* FeSi (F-43m, #216): PBE ρ_calc 3.966 g/cm^3, avg. NN distance rNN 2.252 angstrom, a 5.200 angstrom, shortest Fe–X distance (X any atom) 2.252 angstrom [expt.: FeSi (cubic, P213): density = 6.1 g/cm³ (298 K)]
* Ba2TiSnO6 (P4/mmm): PBEsol effective mass of electrons 0.39 m₀
* GaP (P63mc), on the lattice of InP: PBE (remark: without LO-TO splitting) maximum zone-center phonon frequency (no LO-TO splitting) 264 cm^-1 [expt.: unstrained GaP (zincblende, F-43m): highest zone-centre phonon = 365 cm⁻¹ (quoted experimental phonon frequency)]
* ordered Ta0.5Nb0.5C (C2/m, #12): r2SCAN (remark: doubtful: it includes the strain energy of another functional's geometry) formation enthalpy -0.72 eV per atom
* NaCl-type CsF: PW91 bulk elastic modulus 25 GPa [expt.: bulk modulus = 23.89 GPa (NaCl structure, 298 K, from single-crystal elastic constants)]
* CuGe2 (Fmmm, #69): PBEsol ρ_calc 7.373 g/cm^3, avg. NN distance rNN 2.597 angstrom, a 5.056 angstrom, cell length b 8.577 angstrom, unit-cell parameter c 8.676 angstrom, mean bond length between the Cu site and its 10 nearest neighbours 2.610 angstrom
* HCdOCl (P63mc): PBE calculated direct band gap 2.471 eV
* Ti2MoN3 (Immm, #71), pressurized to 8 GPa: PBEsol average DOS within approximately ±0.2 eV of the Fermi level 0.441 states/eV per atom
* silver subfluoride (Ag2F) (P-3m1, #164): PBE average volume per atom 15.5 Å³ per atom [expt.: volume = 14.56 Å³/atom (diffraction)]
* ordered Hf0.25Zr0.25Ti0.5O2 (Pmm2, #25): PBEsol longest Zr–neighbour distance in the first coordination sphere 2.179 angstrom
* AlB2Sb3 (P-6m2): LDA average DOS within approximately ±0.4 eV of the Fermi level 0.334 states/eV per atom
* W2SSe3 (P3m1), +1.5% uniaxial strain along [1-100]: GFN1-xTB (tight binding) average volume per atom 18.5 Å³ per atom
* TaNbCN (Pmm2, #25): HSE06 calculated band-gap energy 0.00 eV
* LuScTa2O8 (P2, #3): PBE0 calculated direct band gap 6.461 eV
* Ca2In2O5 (C2/c, #15): PBE (remark: doubtful: it includes the strain energy of another functional's geometry) relative energy vs. the Ima2 polymorph 85.29 meV per atom
* CsO3Cl (Pnma, #62), +1.2% equibiaxial strain in (001): r2SCAN calculated band-gap energy 6.15 eV